Calculated properties

Cu2CoGeO5 in C2/m | MS-PBEl | magnetic moment 0.56 μ_B/atom
Sc2Mn2Ga2C in C2/m, (0 1 0) facet, film 4.9 angstroms in thickness | r2SCAN | magnetic moment 1.05 μ_B/atom
YFe4As2 in P42/mnm, (1 0 0) facet, film 10.7 angstroms in thickness | MS-PBEl | magnetic moment 1.08 μ_B/atom
La2FeAlO6 in I4/m | HISS (remark: not the ground state) | magnetic moment 0.50 μ_B/atom
BaIr in R-3m, (11-20) facet, film 4.4 angstroms in thickness | PBEsol (remark: doubtful) | magnetic moment 0.00 μ_B/atom
FeB (iron monoboride) in Pnma | r2SCAN | magnetic moment 0.89 μ_B/atom [experimental value: net moment 0.55 μB/atom (from magnetic isotherms, on a polycrystal)]
Mn3Si4 in I4/mmm, (101) surface, 8.5 Å film | PBEsol | magnetic moment 0.36 μ_B/atom
Nb4CrN5 in I4/m, (0 0 1) facet, film 8.6 angstroms in thickness | HSE12s | magnetic moment 0.33 μ_B/atom
rock-salt plutonium monobismuthide, (1 1 0) facet, film 11.1 angstroms in thickness | PBEsol (remark: not the ground state) | magnetic moment 2.59 μ_B/atom
CoNi3Cu3 in Cm | PBEsol | magnetic moment 0.46 μ_B/atom
Cr3Fe2Ir4 in Immm | PBEsol (remark: not the ground state; doubtful: two programs disagree under PBEsol) | magnetic moment 0.41 μ_B/atom
FeCoPt2Ni3 in P2/m | HSE06 | magnetic moment 1.20 μ_B/atom
Cs4RhO4 in C2/m, (0 1 0) facet, film 13.2 angstroms in thickness | PBEsol | magnetic moment 0.33 μ_B/atom
CoRhF6 in R-3, (11-20) surface, 7.4 Å film | r2SCAN | magnetic moment 0.50 μ_B/atom
Hf2WTiO8 in Imm2, (0 1 0) facet, film 10.1 angstroms in thickness | PBEsol | magnetic moment 0.08 μ_B/atom
Co2Ni2Cu3 in C2/m | r2SCAN | magnetic moment 0.72 μ_B/atom